Within GLLB-SC, GeSn5N8 (Pm) is found to have an electron band mass of 0.15 m0.
Within PET-MAD-S 1.6 (machine-learned potential), a 2D sheet of Ga2AlIn3Se6 is found to have an E_form of -0.68 eV/atom.
Within MS2, the (110) surface of rock-salt CaSe (Fm-3m) (8.3 Å film) (remark: doubtful: it includes the strain energy of another functional's geometry) is found to have a surface energy σ of 0.86 J m-2.
Pb substituting for Zr (next to 6 N) in Zr3CN2 (P-3m1) (1 in 12) was studied in optB88-vdW (remark: doubtful: it includes the strain energy of another functional's geometry), where its substitution energy E_sub equals 6.81 eV.
A (100)-oriented surface of Mo5W2 (C2/m) (9.4-Å-thick slab) was studied in DFT (PBEsol), where its electronic DOS in a window of about ±0.2 eV centered on the Fermi energy equals 0.929 states/eV per atom.
Within HSE06@PBE, a (10-10) film of GaAs (about 10 Å thick, with N for the outermost As) is found to have a VBM depth below vacuum of 5.18 eV.
In the lab, PbLi2GeS4 (I-42m) shows a = 6.522, c = 7.76 Å (tetragonal, 173 K) and a density of 4.244 g/cm³ (tetragonal, 173 K, calculated from X-ray cell). Within r2SCAN meta-GGA, PbLi2GeS4 (I-42m) is found to have a cell length a of 6.518 Å, a lattice parameter c of 7.864 Å, a density of 4.194 g cm⁻³, an average distance from each atom to its closest neighbor of 2.382 Å and a smallest interatomic separation of 2.216 Å.
A neutral Au vacancy in ScAu3 (P63/mmc) (24-atom cell, Au-rich) was studied in LAK (remark: doubtful: it includes the strain energy of another functional's geometry), where its formation energy equals 0.30 eV.
A (100)-oriented surface of KAlF4 (potassium aluminium tetrafluoride) (I-4m2) (11.0-Å-thick slab) was studied in r²SCAN+rVV10, where its surface energy σ equals 0.30 J m-2.
Within PBE+D3(BJ), a neutral chlorine vacancy defect (VCl) in TiZrBr3Cl3 (P31m) (supercell size: 24 atoms) is found to have an electronic DOS in a window of about ±0.4 eV centered on the Fermi energy of 0.432 states/eV per atom, a spin polarization near E_F of 59.39 %, a total magnetic moment per cell of 2.431 μ_B and a largest single-site spin moment (m_max) of 0.747 μ_B.
A (010)-oriented surface of Al2InP3 (Imm2) (12.0-Å-thick slab) was studied in DFT (PBE), where its VBM depth below vacuum equals 5.53 eV.
Experiment gives HgTe (F-43m) a volume of 33.70 Å³/atom (diffraction). zinc blende mercury(II) telluride was studied in Stillinger-Weber (force field), where its cell volume per atom equals 33.7 Å^3/atom.
A (10-10)-oriented surface of Al2Ti4CN (P-3m1) (13.1-Å-thick slab) was studied in DFT (PBE), where its average distance from each atom to its closest neighbor equals 2.252 Å, its extent of the slab's atomic coordinates along the surface normal equals 11.91 Å and its smallest interatomic separation equals 2.019 Å.
Within MACE-MPA-0 (machine-learned potential), indium on the lead site (InPb) in PbB2GeO6 (R-3) (1 out of 4) is found to have a substitution energy E_sub of 0.83 eV.
Within rev-vdW-DF2, a 2D sheet of WTaS4 (Cm) (3-layer slab) is found to have an electronic DOS in a window of about ±0.2 eV centered on the Fermi energy of 0.392 states/eV per atom.
Within MACE-MPA-0 (machine-learned potential), Ga3AlO6 (Cm) is found to have an E_form of -2.30 eV/atom.
Within DFT (PBE), a (100)-oriented surface of Nb2Ta2TiN5 (C2/m) (3.5-Å-thick slab) is found to have a computed band gap of 0.00 eV.
A (10-11)-oriented surface of Cu3Pd2 (R-3m) (9.3-Å-thick slab) was studied in DFT (PBE), where its surface energy σ equals 1.54 J m-2.
Within DFT (PBE), a neutral indium vacancy defect (VIn) in GaInN2 (Pmc2_1) (supercell size: 32 atoms) is found to have a total magnetic moment per cell of 3 μ_B and a largest single-site spin moment (m_max) of 0.229 μ_B.
A (0001)-oriented surface of corundum divanadium trioxide (9.5-Å-thick slab) was studied in PBE+D2, where its electronic DOS in a window of about ±0.2 eV centered on the Fermi energy equals 0.541 states/eV per atom, its spin polarization near E_F equals 54.37 % and its largest single-site spin moment (m_max) equals 1.242 μ_B.
Arsenic on the sulfur site (AsS) (site 1 of 4) in Zn3Cd3S4Se2 (P3m1) (1 out of 12) was studied in r2SCAN meta-GGA (remark: doubtful: it includes the strain energy of another functional's geometry), where its substitution energy E_sub equals 2.63 eV.
Ti2HfN3 (P-3m1) was studied in DFT (PBEsol), where its electronic DOS in a window of about ±0.2 eV centered on the Fermi energy equals 0.346 states/eV per atom, its arithmetic mean of the Voigt and Reuss shear moduli equals 185.2 GPa, its polycrystalline Young's modulus (Hill) equals 457.1 GPa, its elastic stiffness constant C11 equals 517.7 GPa, its elastic stiffness constant C12 equals 142.4 GPa and its elastic stiffness constant C13 equals 191.8 GPa.
Within WC, F substituting for O (site 5 of 6) in CaFe2Si4O12 (C2) (1 in 24) (remark: not the ground state) is found to have a total magnetic moment per cell of 19 μ_B and a largest single-site spin moment (m_max) of 4.023 μ_B.
Experiment gives CuI (zincblende, F-43m) a band gap of 3.12 eV (direct, T up to about 10 K). CuI (P3m1) was studied in PBEsol+D3(BJ), where its computed band gap equals 1.53 eV.